First-principles data

The (111) face of cubic Li2PtH6 (Fm-3m) (11.4-Å-thick slab) was studied in r2SCAN meta-GGA, where its IP equals 6.5 eV.
Within HSE06 hybrid DFT, tetragonal UIrSi3 (I4mm) is found to have a calculated energy gap of 0.0 eV. Experiment gives it a band gap of 0 eV (a metal, no gap).
The (001) face of tetragonal NbNiGe (I4/mmm) (19.3-Å-thick slab) was studied in HSEsol, where its electronic density of states near the Fermi level (within about 0.2 eV) equals 0.386 states/eV per atom.
Within rSCAN, SrHBr2 (Pm) is found to have a calculated energy gap of 5.2 eV.
Within r2SCAN+SOC, a neutral In vacancy defect (next to 1 N) in orthorhombic In6NPSb4 (Pmm2) (24-site supercell, all Δμ = 0 relative to the elemental phases) (remark: doubtful: it includes the strain energy of another functional's geometry) is found to have a formation enthalpy of 3.0 eV.
Bi incorporated on the Te sublattice in trigonal ordered GaTe0.25S0.75 (P3m1) (1 in every 4 substituted) was studied in HSE06+D3(BJ) (remark: doubtful: it includes the strain energy of another functional's geometry), where its substitution energy equals 1.1 eV.
Within AK13, Pd incorporated on the Si sublattice in orthorhombic SiSe2 (Ibam) (1 in every 16 substituted) is found to have a calculated largest gap near EF of 1.356 eV and a calculated HOMO-LUMO energy gap ΔEHL of 0.850 eV. In experiments on undoped SiSe2 (phase not stated), the band gap is 2.4 eV.
The (001) face of monoclinic Al2Ge2O7 (C2/c) (4.6-Å-thick slab) was studied in DFT (PBEsol), where its conduction band minimum below the vacuum level equals 3.4 eV.
Within HSE06+D3(BJ), a neutral O vacancy (3-fold site) in NaH3O2 (Pbca) (48-atom cell) is found to have a calculated largest gap near EF of 5.790 eV and a calculated HOMO-LUMO energy gap ΔEHL of 5.790 eV.
Al incorporated on the Ga sublattice in rhombohedral perovskite LaGaO3 (1 in every 8 substituted) was studied in r2SCAN meta-GGA, where its lattice parameter a equals 5.510 angstrom, its lattice parameter c equals 13.32 angstrom, its mean dopant–neighbour distance over the 6 closest atoms equals 1.917 angstrom and its relative change in volume per atom equals -0.945 %.
Within DFT-LDA, a neutral interstitial H atom in tetragonal CaMgIn (I4/mmm) (30-site supercell, all Δμ = 0 relative to the elemental phases) (remark: doubtful: it includes the strain energy of another functional's geometry) is found to have a formation enthalpy of -0.2 eV.
tetragonal PdTl2 (I4/mcm) was studied in DFT (PBEsol), where its ΔHf equals -0.2 eV per atom.
Within r2SCAN meta-GGA, Ni incorporated on the Co sublattice in rhombohedral TlCoB2O6 (R-3) (1 in every 4 substituted) (remark: doubtful: the cells may be in different spin or electronic states, so their differences needn't come from the stated change) is found to have a M_tot per cell of 13 μ_B and a highest spin moment of any atom of 3.077 μ_B.
Within HSE06 hybrid DFT, Hg incorporated on the Al sublattice in Heusler VNi2Al (1 in every 8 substituted) is found to have an electronic density of states near the Fermi level (within about 0.4 eV) of 0.551 states/eV per atom.
In3AlAs4 (R-3m) was studied in r2SCAN meta-GGA, where its lattice parameter a equals 3.948 angstrom and its lattice parameter c equals 38.73 angstrom.
The (110) face of Heusler HfNi2Al (10.6-Å-thick slab) was studied in DFT (PBEsol), where its calculated energy gap equals 0.0 eV. Experimentally, bulk HfNi2Al (Heusler, Fm-3m) has a band gap of 0 eV (a metal, no gap).
The (100) face of orthorhombic Pt2Cu5Ge (Pbam) (13.1-Å-thick slab) was studied in HSE06 hybrid DFT, where its electronic density of states near the Fermi level (within about 0.2 eV) equals 0.256 states/eV per atom.
A neutral Ag antisite on the Ca site in cubic SrCaAgBi (F-43m) (32-site supercell) was studied in r2SCAN meta-GGA, where its mean outward relaxation of the nearest neighbours around the defect equals -0.047 angstrom and its displacement d_max of the most displaced host atom equals 0.078 angstrom.
tetragonal ordered Hf2Ni2AlSb0.5As0.5 (I-4) was studied in HSE06 hybrid DFT, where its D_calc equals 9.616 g/cc, its mean nearest-neighbor separation equals 2.533 angstrom, its lattice parameter a equals 5.911 angstrom, its lattice parameter c equals 11.86 angstrom, its mean Sb–neighbor distance (4 nearest neighbors) equals 2.582 angstrom and its mean As–neighbor distance (4 nearest neighbors) equals 2.529 angstrom.
Within r2SCAN meta-GGA, the (11-20) face of rhombohedral LaIrNi2 (R3m) (4.2-Å-thick slab) is found to have an E_vac − EF of 4.0 eV.
C at a substitutional site in cubic Si (Ia-3) (1 in every 64 substituted) was studied in M06-SX, where its calculated largest gap near EF equals 0.301 eV and its calculated HOMO-LUMO energy gap ΔEHL equals 0.301 eV. Experimentally, undoped Si (BC8, Ia-3) has a band gap of 0.03 eV (direct).
Within DFT (PBEsol), the (11-20) face of rhombohedral Ra2AsI (R-3m) (4.9-Å-thick slab) is found to have a calculated energy gap of 1.0 eV.
Within HSE06 hybrid DFT, Ta incorporated on the Nb sublattice in rhombohedral NbMo7 (R-3m) (1 in every 4 substituted) is found to have a substitution energy of -0.1 eV.
Zn incorporated on the Si sublattice in tetragonal YRuPdSi2 (I-4m2) (1 in every 10 substituted) was studied in r2SCAN meta-GGA, where its electronic density of states near the Fermi level (within about 0.4 eV) equals 0.411 states/eV per atom.